Computed values

When Mg2Cd2ZnHgTe6 [C2, #5] is calculated with DFT-PBE, the theoretical bandgap is 1.1 eV.
We ran RPBE on the (100) surface of SnSi [I-4m2, #119] (16.1 Å slab) (remark: doubtful: it includes the strain energy of another functional's geometry) and found that its surface energy per unit area is 0.5 J m-2.
We ran DFT-PBEsol on the (100) surface of Li3Cl2I [I4/mmm] (7.8 Å film) and found that its surface energy per unit area is 0.2 J m-2.
When the (010) surface of MgCdZn2S4 [Cm] (7.8 Å film) is calculated with DFT-PBEsol, the E_vac − E_VBM is 6.2 eV.
We ran GLLB-SC on the (010) surface of Al2GaP2As [Imm2, #44] (5.9 Å slab) and found that its theoretical bandgap is 0.9 eV.
We ran DFT-HSE06 on Sb_Te (next to 3 Sc) in Sc2Ge2Te5 [P-3m1, #164] (1 in every 20 substituted) and found that its theoretical maximum bandgap in the neighbourhood of the Fermi energy is 0.716 eV and its theoretical E_LUMO − E_HOMO is 0.000 eV.
We ran DFT-PBEsol on a neutral Ni-on-Lu antisite in LuReNiAl [F-43m] (32-atom cell) and found that its average nearest-neighbor outward relaxation at the defect site is -0.181 Å and its largest displacement magnitude among host-lattice atoms is 0.282 Å.
We ran DFT-PBE on a (110) thin film of MoCoSi (~8 Å thick, indexed on the ordered crystal's axes) (remark: doubtful: the gap is so narrow that the bands may be crossed or inverted) and found that its theoretical bandgap is 0.0 eV.
When Ga_Li in LiZn3 [P63/mmc, #194] (1 in every 6 substituted) is calculated with DFT-r2SCAN (remark: doubtful), the energy of substitution is 0.8 eV.
When MoRu [P-6m2] is calculated with DFT-PBEsol, the volume is 14 Å³ per atom.
When a neutral Pb vacancy (next to 4 Ge) in PbSiGe2 [P3m1] (32-atom cell, from the pure elements) is calculated with DFT-PBE, the formation energy E_f is 0.6 eV.
We ran DFT-PBEsol on the (010) surface of RhIrO4 [Cmmm, #65] (9.5 Å slab) and found that its DOS near EF (about ±0.2 eV) is 0.693 states/eV per atom.
We ran DFT-PBE on the (10-10) surface of WN [P63/mmc, #194] (4.9 Å slab) and found that its work function Φ is 4.8 eV. When WN (phase not stated) is measured, the work function is 5 eV (capacitor top electrode material).
When Ge substituting for Si (site 4 of 4) in HfTi3Si4 [Pm] (25% Ge) is calculated with DFT-PBE, the a-axis lattice constant is 5.118 Å, the cell length b is 3.707 Å, the lattice constant c is 6.699 Å, the mean dopant-site bond length (CN = 9) is 2.663 Å and the change in average atomic volume is 2.025 %.
We ran r2SCAN+rVV10 on V substituting for Nb in NbW3Te8 [Pm] (1 in 4) and found that its DOS near EF (about ±0.4 eV) is 0.276 states/eV per atom.
When the (11-20) surface of CaZn2P2 [P-3m1, #164] (8.0 Å slab) is calculated with DFT-r2SCAN, the E_vac − E_VBM is 4.4 eV. Experimentally, CaZn2P2 (P-3m1) has an ionisation energy of 5 eV (powder, photoelectron yield spectroscopy).